Simulation summary

Sr2Pd (space group Pnma)
functional: r2SCAN
volume: 32.7 Å3/atom

ClH2HgN (space group Pmma), neutral nitrogen self-interstitial (N_i), calculated in a cell of 40 atoms
functional: EV93
cell spin magnetic moment: 1 μ_B
largest single-site spin moment (m_max): 0.323 μ_B

InMg5Pd (space group P4/mmm), silver incorporated on the indium sublattice (AgIn), 1 out of 4
functional: optB86b-vdW
remark: doubtful: it includes the strain energy of another functional's geometry
substitution energy: 0.16 eV

Ba4In2Se5Te3 (space group P1)
functional: r2SCAN
theoretical density: 5.324 g/cm^3
average nearest-neighbor distance: 2.853 Å
a: 6.553 Å
lattice parameter b: 8.062 Å
cell length c: 9.659 Å
mean Te NN distance: 2.802 Å

V5Ir (space group Cmmm)
functional: r2SCAN+rVV10
DOS near EF (about ±0.2 eV): 0.724 states/eV per atom

CoNi2Ti6W3 (space group Cmmm)
functional: LDA
DOS near EF (about ±0.4 eV): 0.931 states/eV per atom

NZr3 (space group P-31c)
functional: PBEsol
DOS near EF (about ±0.4 eV): 0.831 states/eV per atom

O2Ta (space group I4_1/a)
functional: r2SCAN
calculated VBM–CBM gap: 0.44 eV
experimental value: O2Ta (P42/mnm): band gap 0.3 eV (film, spectroscopic ellipsometry)